1. tetragonal AlCo₂Cu [P4/mmm, tetragonal]: DFT-HSE06 (remark: doubtful: it relaxed to a cell whose proportions differ from the given one's by over 8%) E_form -0.29 eV per atom
2. tetragonal BaCuPSe₄ [I-4, tetragonal]: DFT-HSE06 E_form -0.80 eV per atom
3. SnNi3 [I4/mmm]: DFT-PBEsol E_form -0.21 eV per atom; vs experiment: SnNi3 (P63/mmc): formation enthalpy -93.8 kJ/mol, or -0.243 eV per atom
4. tetragonal CdCuO₂ [I-42d, tetragonal]: WC (remark: doubtful: it includes the strain energy of another functional's geometry) E_form -0.76 eV per atom
5. hexagonal CuSeTeTi₆ [P-6, hexagonal]: rMS-RPBEl (remark: doubtful: it includes the strain energy of another functional's geometry) E_form -0.48 eV per atom
6. orthorhombic AlSb₂Ti₅Zr [Amm2, orthorhombic]: DFT-r2SCAN E_form -0.45 eV per atom
7. Sn5SSe4 [I4/m]: DFT-PBEsol E_form -0.44 eV per atom
8. trigonal AlO₈RbSe₂ [P-3m1, trigonal]: DFT-PBEsol E_form -1.39 eV per atom
9. orthorhombic BaGa₂PbZn [Imm2, orthorhombic]: DFT (LDA) E_form -0.37 eV per atom
10. hexagonal As₂Ba₃N [P-62m, hexagonal]: PBEsol+D3 (remark: doubtful: it includes the strain energy of another functional's geometry) E_form -0.78 eV per atom
11. CHf₂In MAX phase: DFT-HSE06 (remark: doubtful: it includes the strain energy of another functional's geometry) E_form -0.86 eV per atom
12. tetragonal CoFe₆MnPt₂ [P4mm, tetragonal]: DFT-PBEsol E_form -0.04 eV per atom